First-principles data

With DFT-r2SCAN, we obtain for ordered HgSe0.5Te0.5 (No. 160) a shear modulus (VRH average) of 13.15 GPa, a Hill-averaged Young's modulus of 35.89 GPa, a C11 of 66.30 GPa, a C12 of 34.72 GPa, a C13 of 30.84 GPa and a C33 of 72.14 GPa.
Calculations on ordered NiSe0.5S0.5 (No. 187) with MACE-MPA-0 (machine-learned potential) yield a shear modulus (VRH average) of 11.80 GPa, a Hill-averaged Young's modulus of 34.27 GPa, a C11 of 142.7 GPa, a C12 of 105.6 GPa, a C13 of 97.27 GPa and a C33 of 193.7 GPa.
Calculations on PdNi3Si4 (No. 6) with SevenNet-l3i5 (machine-learned potential) yield a shear modulus (VRH average) of 43.39 GPa and a Hill-averaged Young's modulus of 119.6 GPa.
With DFT (LDA), we obtain for B2NP (No. 187) (remark: doubtful) a shear modulus (VRH average) of 48.41 GPa, a Hill-averaged Young's modulus of 124.8 GPa, a C11 of 479.1 GPa, a C12 of 249.2 GPa, a C13 of 1.75 GPa and a C33 of 33.39 GPa.
Experimentally, AlAs (F-43m) has a shear modulus of 44 GPa, a Young's modulus of 116 GPa, a Poisson's ratio of 0.27, a Knoop hardness of 5 GPa and a longitudinal speed of sound of 5.7 km/s (approximate, derived from GaAs/AlAs superlattice line frequencies with elastic model, along growth axis, Raman folded acoustic phonons). Calculations on zinc-blende aluminium arsenide (No. 216) with GFN1-xTB (tight binding) yield a shear modulus (VRH average) of 27.47 GPa, a Hill-averaged Young's modulus of 72.42 GPa, an energy relative to wurtzite of -0.05 meV atom⁻¹, a Poisson's ratio (Hill) of 0.318, a Vickers hardness (empirical model) of 4.148 GPa and a polycrystalline longitudinal sound velocity of 5.141 km/s.
Experimentally, Te (P3221) has a shear modulus of 15.4 GPa, a Young's modulus of 41 GPa, a C11 of 32.57 GPa (single crystal), a C12 of 9.1 GPa (single crystal) and a C13 of 25 GPa (trigonal, adiabatic). Calculations on trigonal Te (P3221) with DFT-PBE yield a shear modulus (VRH average) of 15.55 GPa, a Hill-averaged Young's modulus of 37.01 GPa, a C11 of 28.19 GPa, a C12 of 5.31 GPa and a C13 of 19.12 GPa.
When S (Fddd) is measured, the Young's modulus is 19.4 GPa. When S (orthorhombic, Fddd) is measured, the shear modulus is 5.3 GPa (single crystal, 298 K, isotropic aggregate value). With DFT-r2SCAN, we obtain for S (sulphur) (No. 154) a shear modulus (VRH average) of 6.48 GPa, a Hill-averaged Young's modulus of 16.44 GPa, a C11 of 7.89 GPa, a C12 of 2.96 GPa and a C13 of 5.47 GPa.
With PET-OMAD-S (machine-learned potential), we obtain for YScInN3 (No. 156) a shear modulus (VRH average) of 97.91 GPa, a Hill-averaged Young's modulus of 247.9 GPa, a C11 of 334.9 GPa, a C12 of 110.0 GPa, a C13 of 93.77 GPa and a C33 of 324.1 GPa.
Experimentally, BN (cubic, F-43m) has a shear modulus of 409 GPa (isotropic average). Experimentally, BN (hexagonal, P63/mmc) has a Young's modulus of 84 GPa (ceramic). Calculations on wurtzite boron nitride with DFT-PBEsol yield a shear modulus (VRH average) of 389.2 GPa, a Hill-averaged Young's modulus of 874.1 GPa, a C11 of 951.6 GPa, a C12 of 141.4 GPa and a C13 of 61.26 GPa.
With MACE-MPA-0 (machine-learned potential), we obtain for Sr2TiCrO6 (No. 123) a shear modulus (VRH average) of 87.97 GPa, a Hill-averaged Young's modulus of 222.6 GPa, a C11 of 268.6 GPa, a C12 of 104.0 GPa, a C13 of 102.6 GPa and a C33 of 267.4 GPa.
Calculations on Hg3SSeTe (No. 156) with DFT-r2SCAN yield a shear modulus (VRH average) of 12.58 GPa, a Hill-averaged Young's modulus of 34.68 GPa, a C11 of 69.15 GPa, a C12 of 38.26 GPa, a C13 of 33.97 GPa and a C33 of 76.71 GPa.
With GFN1-xTB (tight binding), we obtain for ordered InP0.5As0.5 (No. 160) a shear modulus (VRH average) of 18.14 GPa, a Hill-averaged Young's modulus of 49.41 GPa, a C11 of 88.00 GPa, a C12 of 47.80 GPa, a C13 of 42.40 GPa and a C33 of 96.37 GPa.
Calculations on CsRbGe2I6 (No. 6) with PET-MAD-S 1.6 (machine-learned potential) yield a shear modulus (VRH average) of 3.13 GPa, a Hill-averaged Young's modulus of 8.27 GPa, a Poisson's ratio (Hill) of 0.323, a polycrystalline longitudinal sound velocity of 1.687 km/s, a polycrystalline transverse sound velocity of 0.863 km/s and a θD from elastic constants of 81.22 K.
With SevenNet-l3i5 (machine-learned potential), we obtain for ZnIn2SiO6 (No. 148) a shear modulus (VRH average) of 64.39 GPa, a Hill-averaged Young's modulus of 167.8 GPa, a C11 of 281.1 GPa, a C12 of 137.4 GPa, a C13 of 58.33 GPa and a C33 of 233.5 GPa.
With DFT-PBEsol, we obtain for BaSrHf2O6 (No. 225) a shear modulus (VRH average) of 104.5 GPa, a Hill-averaged Young's modulus of 260.4 GPa, a C11 of 353.5 GPa, a C12 of 78.79 GPa and a C44 of 87.00 GPa.
With PET-OMat-S (machine-learned potential), we obtain for Ta5Al2C3 (No. 166) a shear modulus (VRH average) of 124.5 GPa, a Hill-averaged Young's modulus of 310.6 GPa, a C11 of 354.7 GPa, a C12 of 111.8 GPa, a C13 of 145.0 GPa and a C33 of 329.4 GPa.